Simulation summary

cubic LaOH (F-43m) / DFT-r2SCAN / lattice parameter along the a axis 5.673 Å
FeGa<sub>2</sub>Al<sub>6</sub>, slab model of the (10-10) surface, ~12 Å thick, indexed on the ordered crystal's axes, outermost Al replaced by Zr / PBEsol+DMFT / largest lasting magnetic moment of any d shell in the paramagnetic regime 0.591 μB / max. d-shell μ<sub>inst</sub> 1.737 μB / mass enhancement m*/m 1.387
monoclinic TiSe<sub>2</sub> (C2/m) / HSE06+D3(BJ) / density of states within about 0.4 eV of the Fermi energy 0.140 states/eV per atom
monoclinic PdP<sub>2</sub>S<sub>6</sub> (C2), 2D sheet, 3L / HSE06+D3 / mean nearest-neighbour (NN) spacing 2.060 Å / thickness d from the bottommost to the topmost atom 16.43 Å / mean interlayer distance 6.638 Å
rhombohedral NaNdSe<sub>2</sub>(11-20) slab (R-3m), thickness t = 4.2 Å / DFT-PBEsol / magnetic moment 0.8 Bohr magnetons per atom
rhombohedral TaIrCuNi<sub>3</sub> (R3m) / DFT-HSE06 / aggregate compressional wave velocity V<sub>P</sub> 5.389 km s⁻¹ / polycrystalline shear wave velocity 2.834 km s⁻¹ / Debye temperature (elastic) 411.5 K
rhombohedral MoB<sub>3</sub> (R-3m), Ga<sub>B</sub> defect, sublattice concentration 1/24 / DFT (LDA) / density of states within about 0.4 eV of the Fermi energy 0.142 states/eV per atom
monoclinic Nb<sub>4</sub>Pt<sub>5</sub>Ge<sub>5</sub> (C2), neutral V<sub>Pt</sub> defect (8-fold site), calculated in a cell of 28 atoms / DD-r²SCANH / calculated width of the largest electronic gap close to E<sub>F</sub> 0.880 eV / calculated energy separation between the highest filled and lowest empty states 0.880 eV
tetragonal CrPt<sub>6</sub>Au (P4/mmm), neutral H<sub>i</sub> defect, calculated in a cell of 32 atoms / DFT-PBEsol / density of states within about 0.4 eV of the Fermi energy 1.048 states/eV per atom / spin polarisation near the Fermi level 32.05 % / net spin magnetization integrated over the cell 8.117 μB / maximum site-projected spin moment 2.191 μB
tetragonal Ba<sub>2</sub>Se<sub>3</sub>(110) slab (I4<sub>1</sub>md), thickness t = 10.7 Å / rev-vdW-DF2 / ionization energy 4.8 eV
MgRh3In2 (P-3m1), (11-20) surface, 8.9 Å film / HISS (remark: doubtful: it includes the strain energy of another functional's geometry) / surface energy γ 1.7 J/m^2
cubic MgYScAl (F-43m), neutral Al<sub>Y</sub> defect, calculated in a cell of 32 atoms / SCAN / density of states within about 0.4 eV of the Fermi energy 0.642 states/eV per atom
Nb3Ir4Zn (P4/mmm), Rh substituting for Ir (next to 4 Ir and 8 Nb), 1 in 16 / r²SCAN+rVV10 / density of states within about 0.4 eV of the Fermi energy 0.735 states/eV per atom
rhombohedral Y<sub>2</sub>AlIr<sub>3</sub> (R-3m) / MACE-MPA-0 (machine-learned potential) / G<sub>Hill</sub> 49.07 GPa / Young's modulus (Voigt–Reuss–Hill average) 132.4 GPa / elastic stiffness constant C<sub>11</sub> 219.0 GPa / elastic stiffness constant C<sub>12</sub> 97.07 GPa / elastic stiffness constant C<sub>13</sub> 104.8 GPa / elastic stiffness constant C<sub>33</sub> 267.8 GPa
rhombohedral Cd<sub>3</sub>HgS<sub>2</sub>Se<sub>2</sub>(11-20) slab (R3m), thickness t = 8.4 Å / DFT-PBEsol / ionization energy 5.7 eV
orthorhombic Y<sub>2</sub>Co<sub>2</sub>Ga(100) slab (Cmmm), thickness t = 5.6 Å / DFT-HSE06 / magnetic moment 0.5 Bohr magnetons per atom
tetragonal PtNi<sub>2</sub>Cu<sub>3</sub>Al<sub>6</sub> (I4mm), In<sub>Al</sub> defect (next to 6 Al, 2 Cu, 4 Ni and 2 Pt), In doping level: 16.7% / BEEF-vdW / density of states within about 0.4 eV of the Fermi energy 0.276 states/eV per atom
Y2In3Al3N8 (P-4) / DFT-HSE06 / calculated width of the largest electronic gap close to E<sub>F</sub> 2.215 eV / calculated energy separation between the highest filled and lowest empty states 2.215 eV
hexagonal CsY<sub>2</sub>TlSe<sub>4</sub>(11-20) slab (P-6m2), thickness t = 6.2 Å / DFT-HSE06 / ionization energy 4.5 eV
monoclinic CaYSc<sub>2</sub>Se<sub>4</sub> (P2/m) / DFT-HSE06 / density of states within about 0.4 eV of the Fermi energy 0.423 states/eV per atom
monoclinic InAl<sub>3</sub>Ga<sub>2</sub>PAs<sub>5</sub> (Cm) / GFN1-xTB (tight binding) / G<sub>Hill</sub> 26.33 GPa / Young's modulus (Voigt–Reuss–Hill average) 69.47 GPa / highest Γ-point phonon frequency of the simulation cell 393.4 cm^-1 / formation energy referenced to the Cm phases of InAl<sub>5</sub>PAs<sub>5</sub> and InGa<sub>5</sub>PAs<sub>5</sub> -25.86 meV atom⁻¹ / ν<sub>VRH</sub> 0.319 / theoretical Vickers hardness (H<sub>v</sub>, empirical model) 3.976 GPa
tetragonal FeB (I4<sub>1</sub>/amd) / DFT-r2SCAN / density of states within about 0.4 eV of the Fermi energy 0.491 states/eV per atom / spin polarisation near the Fermi level -28.86 % / maximum site-projected spin moment 2.223 μB; vs experiment: FeB (Pnma): ordered moment = 1.1 μB (for Fe, 4 K, magnetisation)
fluorite CeO<sub>2</sub>, C<sub>O</sub> defect, sublattice concentration 1/32 / DFT-HSE06 / calculated width of the largest electronic gap close to E<sub>F</sub> 1.221 eV / calculated energy separation between the highest filled and lowest empty states 0.689 eV / net spin magnetization integrated over the cell 2 μB / maximum site-projected spin moment 0.790 μB; vs experiment: undoped CeO2 (Fm-3m): band gap = 3.2 eV (approximate value)
tetragonal Mg<sub>4</sub>NiCu (P4/mcc), Li<sub>Mg</sub> defect, Li doping level: 12.5% / DFT-PBEsol / density of states within about 0.4 eV of the Fermi energy 0.412 states/eV per atom
hexagonal Au<sub>3</sub>Ag<sub>2</sub>Bi<sub>3</sub> (P6<sub>3</sub>/mcm), In<sub>Ag</sub> defect, sublattice concentration 1/8 / DFT-r2SCAN / substitution energy E<sub>sub</sub> -0.2 eV
cubic LiTaIrAl (F-43m) / DFT (LDA) / m<sub>h</sub>* (harmonic average over directions) 0.260 m_0
A15 Ti<sub>3</sub>Ir (Pm-3n), Al<sub>Ti</sub> defect, sublattice concentration 1/24 / DFT-r2SCAN / lattice parameter along the a axis 4.991 Å / average nearest-neighbor distance at the 14-coordinate dopant site 2.887 Å / ΔV/V (per-atom volumes) -0.338 %
MgZn5S5Se (P3m1), Bi substituting for Se, 1 in 4 / r²SCAN+D3(BJ)-ATM / substitution energy E<sub>sub</sub> 3.3 eV
tetragonal Mn<sub>5</sub>Fe<sub>3</sub>Co<sub>4</sub>Sn<sub>2</sub>Si<sub>2</sub> (I-42m) / PET-OMat-S (machine-learned potential) / G<sub>Hill</sub> 65.79 GPa / Young's modulus (Voigt–Reuss–Hill average) 170.2 GPa / highest Γ-point phonon frequency of the simulation cell 336.7 cm^-1 / formation energy referenced to the P-4m2 phases of Mn<sub>4</sub>Co<sub>2</sub>SnSi and Fe<sub>4</sub>Co<sub>2</sub>SnSi 53.11 meV atom⁻¹ / ν<sub>VRH</sub> 0.293 / aggregate compressional wave velocity V<sub>P</sub> 5.215 km s⁻¹
monoclinic Zr<sub>4</sub>ZnIn(100) slab (C2/m), thickness t = 14.6 Å / HISS / WF 3.7 eV
cubic TiCoCuAl (F-43m), Zn<sub>Cu</sub> defect, sublattice concentration 1/8 / DFT-HSE06 / substitution energy E<sub>sub</sub> 0.1 eV
tetragonal NbRhAl<sub>2</sub>(110) slab (P4/mmm), thickness t = 8.3 Å / DFT-PBEsol / density of states within about 0.2 eV of the Fermi energy 0.636 states/eV per atom